First-principles data

According to hybrid DFT (HSE06), β-HgS in F-43m, cubic has a theoretical energy gap of 0.46 eV. Measurements on HgS (F-43m) find an optical gap of 0.54 eV (film, absorption edge from transmission and reflection).
According to DFT-PBEsol, a film with its surfaces parallel to the (010) planes of TiSi (t ≈ 12 Å, outermost Ti atoms replaced with V) has a theoretical energy gap of 0.00 eV.